Simulation summary

PBE+U run on ordered Hf₀.₅Ti₀.₅O₂ (space group P2₁/m), F(O) (site 2 of 4), 6.25% F finished: total spin magnetic moment of the cell = 1 μ_B, maximum spin magnetic moment on a single atom = 0.565 μ_B
HSE06@PBE run on In₅GaTe₄Se₂, two-dimensional (2D) nanosheet finished: E_vac − E_CBM = 3.6 eV
PBE run on WP₂ (100) (space group C2/m), 14.8 Å film finished: work function Φ = 4.6 eV
PBE+D3(BJ) run on tetradymite-type Sb₂SeTe₂, two-dimensional (2D) nanosheet, 3 layers finished: energy of cleavage = 0.5 J m⁻²
HSE06@PBE run on InS (space group P63/mmc), sheet, 2 layers finished: calculated band gap = 2.1 eV [observed: bulk InS (orthorhombic, Pnnm): band gap = 1.9 eV]
BLYP+D3 run on InAlN2 (space group Cm), (010) surface, 5.0 Å film finished: E_vac − E_CBM = 4.0 eV
PBE run on HfZrSi₂O₈ (space group I-4m2), V(Si)⁰ (site 1 of 2), 36-atom cell finished: average outward displacement of the defect's nearest neighbors = 0.070 angstrom, maximum host-atom displacement = 0.107 angstrom
LDA run on Hf₂TiVO₈ (space group C222) (remark: doubtful: it includes the strain energy of another functional's geometry) finished: alloy formation enthalpy from the C222 parent compounds Ti₃VO₈ and Hf₃VO₈ = 13.31 meV atom⁻¹
PBE run on LaYO₃ (11-20) (space group P-3m1), 5.7 Å film finished: E_vac − E_CBM = 0.8 eV
PBE run on Ti₃Se₄ (space group P6₃/m), V(Se)⁰ (6-fold site), 28-atom cell finished: average outward displacement of the defect's nearest neighbors = 0.033 angstrom, maximum host-atom displacement = 0.080 angstrom
PBE run on Y₂AlSnGe₂, (100)-oriented film, about 10 Å thick (on the ordered crystal's own axes) finished: work function Φ = 3.1 eV
LDA run on NbP (110) (space group I4₁md), 5.9 Å film finished: work function Φ = 4.2 eV
PBE run on thortveitite-type Cd₂V₂O₇ (110), 11.1 Å film finished: calculated band gap = 2.6 eV
PBEsol run on TiGeSi (010) (space group Fdd2), 4.3 Å film finished: E_surf = 1.8 J m⁻²
r2SCAN run on scrutinyite-type SnO₂, V(Sn)⁰, 48-atom cell, O-rich (remark: doubtful) finished: formation energy = 7.3 eV
PBE+D3 run on 4H-SnS₂, two-dimensional (2D) nanosheet, 4 layers finished: calculated band gap = 1.2 eV [observed: bulk SnS2 (4-layer polytype, P63mc): band gap = 2.22 eV (optical absorption)]
PET-OMAD-S (machine-learned potential) run on ZnGeTe₃ (space group Pm) finished: enthalpy of formation = -0.1 eV atom⁻¹
PBEsol run on TaZrCu (space group I4mm), neutral Zr vacancy, 27-atom cell finished: mean density of states in a window of roughly ±0.4 eV centred on E_F = 0.900 states/eV per atom
r2SCAN run on K₂TaNbO₆ (space group P4mm) (remark: doubtful: it includes the strain energy of another functional's geometry) finished: enthalpy of formation = -2.9 eV atom⁻¹
HSE06@PBE run on ferroelectric LiNbO₃ (11-20), 7.8 Å film finished: calculated band gap = 4.9 eV [observed: bulk LiNbO3 (trigonal, R3c): band gap = 4.2 eV (single crystal)]
SevenNet-l3i5 (machine-learned potential) run on Hf₃NbN₄ (space group Pm-3m) finished: enthalpy of formation = -1.6 eV atom⁻¹
rev-vdW-DF2 run on Bi₄Sb₂Te₄S₅, two-dimensional (2D) nanosheet (remark: doubtful: it includes the strain energy of another functional's geometry) finished: alloy formation energy referenced to the corresponding Bi₄Sb₂Te₉ and Bi₄Sb₂S₉ sheets = 39.11 meV atom⁻¹
MACE-MPA-0 (machine-learned potential) run on GeSiN2O (space group Cc), (010) surface, 8.5 Å film finished: E_surf = 1.7 J m⁻²
AM05 run on ordered Sn₀.₇₅Ge₀.₂₅O₂ (space group Immm), N(O) (site 3 of 3), 1 in 16 (remark: doubtful) finished: total spin magnetic moment of the cell = 1 μ_B